Computed values

Q: What does r²SCAN+rVV10 give for LaCu4Zn2 in I4/mmm?
A: The heat of formation is -0.2 eV/atom.

Q: What does r2SCAN give for TbCdSn$_2$ in P4/mmm?
A: The heat of formation is -0.5 eV/atom.

Task: estimate the r2SCAN result for Y7Cu2Te2 in Imm2.
Answer: heat of formation -0.7 eV/atom

Q: What does r2SCAN give for the O interstitial in L12-ordered Cu$_3$Ag?
A: The binding energy of an extra oxygen atom to the host lattice is 1.05 eV, the volume occupied by a single inserted O atom is 8.7 Å^3 and the O-induced change in net cell magnetic moment (one atom added) is 0.00 Bohr magnetons.

Q: What does r²SCAN+rVV10 give for PdGa$_{15}$Ge$_4$Sb$_8$Te$_4$ in Cm?
A: The magnetic moment per atom is 0.0 μ_B/atom.

Q: What does r2SCAN give for Ra$_4$OF$_6$ in P4$_2$/nmc?
A: The calculated minimum vertical gap between the valence and conduction bands is 3.16 eV.

Q: What does r²SCAN+rVV10, averaged at 300 K give for cubic double perovskite Ba$_2$ScTaO$_6$?
A: The average hole effective mass is 2.07 m₀.

Q: What does r2SCAN give for La$_2$In$_3$Sn$_3$ in P4mm?
A: The density is 7.38 g/cm^3, the energy above the convex hull of competing phases is 2 meV atom⁻¹, the E$_{coh}$ per atom is 3.70 eV/atom and the density of states at the Fermi level is 0.52 per eV per atom.

Task: estimate the r2SCAN result for a (110) slab of Nb$_2$RuB$_2$ in P4/mnc.
Answer: E$_{surf}$ 3.1 J/m^2

Q: What does r²SCAN+rVV10 give for a (0001) slab of KTl in P6$_3$/mmc?
A: The vacuum work function is 1.6 eV.

Task: estimate the r2SCAN result for a (011) slab of ZrWMo in Imma.
Answer: E$_{surf}$ 3.1 J/m^2

Task: estimate the r²SCAN+rVV10 result for 2H-NbS$_2$.
Answer: incompressibility 51 GPa
In the lab, NbS2 (3-layer polytype, R3m) shows a bulk modulus of 57 GPa (powder X-ray diffraction in a diamond anvil cell to 14 GPa).

Task: estimate the HSE06 result for NaNbWO$_6$ in Imma.
Answer: volume 15 Å^3/atom

Task: estimate the r2SCAN result for a (110) slab of LiAlSi in F$\bar{4}$3m (remark: on (110), next to Al, Li and Si).
Answer: energy of dissociatively adsorbed H$_2$ with adjacent fragments, using the r²SCAN functional -0.24 eV

Task: estimate the r2SCAN result for Cs2HfF6 in P-3m1.
Answer: incompressibility 25 GPa

Task: estimate the r2SCAN result for a dilute As impurity in Ta$_4$SiC$_2$ in Cmcm.
Answer: E$_{sol}$(As) 0.46 eV, enthalpy of dissolution per As atom at saturation 0.94 eV and As impurity relaxation volume Ω$_{rel}$ 1.9 Å^3

Task: estimate the r2SCAN result for La$_3$SbSe$_2$ in Immm.
Answer: volume 31 Å^3/atom

Task: estimate the r2SCAN result for Pt$_7$Sb$_3$ in I4/mmm.
Answer: density 15.70 g/cm^3, energy above the convex hull of competing phases 53 meV atom⁻¹, E$_{coh}$ per atom 4.98 eV/atom and density of states at the Fermi level 0.30 per eV per atom

Task: estimate the r²SCAN+rVV10 result for KBa$_2$O in Cmme.
Answer: maximum local magnetic moment 0.07 Bohr magnetons, μ_0M_s 0.00 T and absolute value of the spin polarization at E$_F$ 0.00 %

Q: What does r2SCAN give for BiInO$_3$ in Pna2$_1$?
A: The heat of formation is -1.5 eV/atom.

Q: What does r²SCAN+rVV10 give for a (151) slab of TbSnGe in Cmcm?
A: The vacuum work function is 3.7 eV.

Q: What does HSE06 give for BaAl2O4 in Pnma?
A: The calculated minimum vertical gap between the valence and conduction bands is 4.41 eV and the calculated fundamental gap including spin–orbit effects is 4.41 eV.
Measurements on BaAl2O4 (P63) find a band gap of 5.8 eV (approximate).

Q: What does HSE06+D3 give for Cu3AsTe4 in I-42m?
A: The density is 6.39 g/cm^3 and the energy above the convex hull of competing phases is 51 meV atom⁻¹.

Q: What does r²SCAN+D4 give for TaTeS in P2$_1$/m?
A: The incompressibility is 35 GPa.